Computed values

Q: What does PBEsol+D3(BJ) give for β-GaS?
A: The volume per atom is 20.6 Å³/atom.
Experiment gives it a volume of 21.57 Å³/atom (diffraction).

Task: estimate the PBE result for ordered AlP0.2As0.8 (#82) (-3% biaxial strain in the (001) plane).
Answer: volume per atom 22.3 Å³/atom